First-principles data

BaSe2O5 [C2/c], sheet, 2 layers / r2SCAN+D3(BJ) / electron affinity 2.8 eV
Ba2 Mo1 O4 [I4/mmm] / LDA (remark: doubtful: it includes the strain energy of another functional's geometry) / energy of formation -2.9 eV/atom
As3 Ba4 Sb1 Y4 [Amm2] / MACE-MPA-0 (machine-learned potential) / volume 33 Å³/atom
SrNiGe2 [Cmcm] / r²SCAN / lattice constant a 4.404 Å / lattice constant b 17.16 Å / lattice constant c 4.177 Å / density 6.133 g/cm³ / mean distance to the nearest neighbour 2.592 Å / shortest distance between two atoms 2.379 Å; vs expt.: a = 4.429, b = 17.42, c = 4.2 Å (single crystal, single-crystal X-ray diffraction, on the paper's own axes)
Ca2 Cd1 O3, (001) thin film, approximately 10 Å thick, {110} in cubic notation / r²SCAN / calculated band gap 1.9 eV
Ni2 Sn1 Y5 [Fmmm], V_{Sn}⁰ defect, simulation box of 32 atoms / AM05 / density of states within about 0.4 eV of the Fermi level 1.079 states/eV per atom
Al4 Ni1 Pt1 Ru2 [P4/mmm], (110) surface plane, d_slab = 8.5 Å / GGA-PBEsol / density of states within about 0.2 eV of the Fermi level 0.495 states/eV per atom
Zr6PdSe2 [P-62m], (10-10) surface, 12.9 Å film / HSE06 / density of states within about 0.2 eV of the Fermi level 0.687 states/eV per atom
In2Ga2STe3 [R3m], (11-20) surface, 6.2 Å film / AM05 / calculated band gap 0.4 eV
Mg3Sc3Pd2Au [P-62m] / LDA (remark: doubtful: it includes the strain energy of another functional's geometry) / energy of formation -0.6 eV/atom
La3CoAl3Si2 [P-62m] / PBEsol+DMFT / largest lasting moment of a d shell in the paramagnet 0.192 μB / largest instantaneous moment of a d shell 1.469 μB / mass enhancement of the quasiparticles 1.147
β-GaN / HISS / calculated widest gap near the Fermi level 3.858 eV / calculated gap between filled and empty levels 3.858 eV; vs expt.: band gap = 3.28 eV (zincblende)
Co1 Cu3 Ni1 [R3m] / MACE-MPA-0 (machine-learned potential) / shear modulus (Hill average) 69.45 GPa / Young's modulus (Hill average) 181.6 GPa / elastic constant C11 283.6 GPa / elastic constant C12 118.8 GPa / elastic constant C13 79.85 GPa / elastic constant C33 288.7 GPa
MnFeNi6 [P4/mmm], Pd substituting for Ni (next to 2 Fe, 2 Mn and 8 Ni), 1 in 24 / r²SCAN / density of states within about 0.4 eV of the Fermi level 0.507 states/eV per atom / spin polarisation near the Fermi level -41.15 % / net spin moment of the cell 43.39 μB / largest spin moment on one atom 3.701 μB
Cd6 S1 Se4 Te1 [C2], (100) surface plane, d_slab = 6.5 Å / LDA (remark: doubtful: it includes the strain energy of another functional's geometry) / surface energy 0.4 J/m2
Mn1 Ru1 Sc1 Si2 [I-4m2], (100) surface plane, d_slab = 3.9 Å / HSEsol / net moment 0.8 μB/atom
La4Zn3Ga [R-3m], (11-20) surface, 7.8 Å film / GGA-PBEsol / density of states within about 0.2 eV of the Fermi level 0.827 states/eV per atom
Au1 Fe2 Pd8 [C2/m], (100) surface plane, d_slab = 13.2 Å / HSE06 / calculated band gap 0.0 eV
Al4 Ge2 Ni1 Y1 [R-3m], (11-20) surface plane, d_slab = 10.2 Å / r²SCAN / surface energy 1.4 J/m2
C5 Ti4 Zr2 [C2/m], Nb_{Zr} defect, on 1 of 6 sublattice sites / TM / density of states within about 0.4 eV of the Fermi level 0.458 states/eV per atom
Co2 Cr1 W1 [P4/mmm], V_{Cr}⁰ defect, simulation box of 32 atoms / GGA-PBEsol / density of states within about 0.4 eV of the Fermi level 1.008 states/eV per atom
orthorhombic CuGeO₃ [Pmma], C_{Ge} defect, on 1 of 6 sublattice sites / LAK (remark: not the ground state) / net spin moment of the cell 6 μB / largest spin moment on one atom 0.711 μB
Ag1 Au1 Mg1 Zr1 [F-43m], Ta_{Zr} defect, on 1 of 8 sublattice sites / r2SCAN+SOC / substitution energy 1.7 eV
Li1 Na1 O4 Pd1 Zn1 [P2/m] / GGA-PBEsol / elastic Debye temperature 428.3 K
RhPd3Au5 [Imm2] / AM05 / density of states within about 0.4 eV of the Fermi level 0.992 states/eV per atom
Cu1 Ta1 Zn2 [P4/mmm], (110) surface plane, d_slab = 5.9 Å / MS1 / work function 4.3 eV
Co1 Ti4 Zr1 [P4/mmm] / LDA / calculated band gap 0.0 eV
Cu4 Nb1 Ni8 Ta3 [Fmm2] / GGA-PBEsol / volume 12 Å³/atom
Al3 As1 N2 [P3m1], Liᵢ⁰ defect, simulation box of 36 atoms / HSE06 / density of states within about 0.4 eV of the Fermi level 0.081 states/eV per atom
C1 V3 [Pmmn], v_{C}⁰ defect, simulation box of 32 atoms / r²SCAN / mean outward shift of the defect site's first shell of neighbours -0.039 Å / largest shift of a host atom 0.153 Å
Ag1 Ba2 Cu1 Sc2 Se6 [Pm] / HSE06 / energy of mixing from BaScCuSe3 and BaScAgSe3 in the P21/m structure 6.592 meV/atom
B1 Ga2 N3 [Imm2], (100) surface plane, d_slab = 5.9 Å / HSE06 (remark: doubtful: it includes the strain energy of another functional's geometry) / surface energy 1.5 J/m2